{"formula": "TiTaSi", "sg": "I4/mmm", "xc": "TM", "DOS within ~0.4 eV of E_F [states/eV per atom]": 0.594}
{"formula": "CsRbH2I4", "sg": "I422", "xc": "DFT (LDA)", "remark": "doubtful: it includes the strain energy of another functional's geometry", "enthalpy of formation [eV/atom]": -1.1}
{"formula": "CoPdPt2N", "sg": "P4/mmm", "xc": "DFT-PBEsol", "enthalpy of formation [eV/atom]": 0.3}
{"formula": "Rh2SbAsSe2", "sg": "P21", "xc": "TM", "enthalpy of formation [eV/atom]": -0.6}
{"formula": "CO2", "sg": "P42/mnm", "case": "at a pressure of 6 GPa", "xc": "PBEsol+D3(BJ)", "volume per atom [Å^3/atom]": 10, "lab value": "CO2 (Pa-3) at ambient pressure: volume 14.82 Å³/atom (150 K, diffraction)"}
{"formula": "Sc3VO6", "sg": "R3", "xc": "DFT-r2SCAN", "enthalpy of formation [eV/atom]": -3.5}
{"formula": "Ti4CN3", "sg": "P2/m", "xc": "DFT (LDA)", "remark": "doubtful: it includes the strain energy of another functional's geometry", "enthalpy of formation [eV/atom]": -1.7}
{"formula": "IrNi5", "sg": "Cmmm", "case": "(010)-plane biaxial strain: -1.5%", "xc": "DFT-r2SCAN", "softest optical mode frequency at q = 0 (negative if unstable) [cm-1]": 144.6}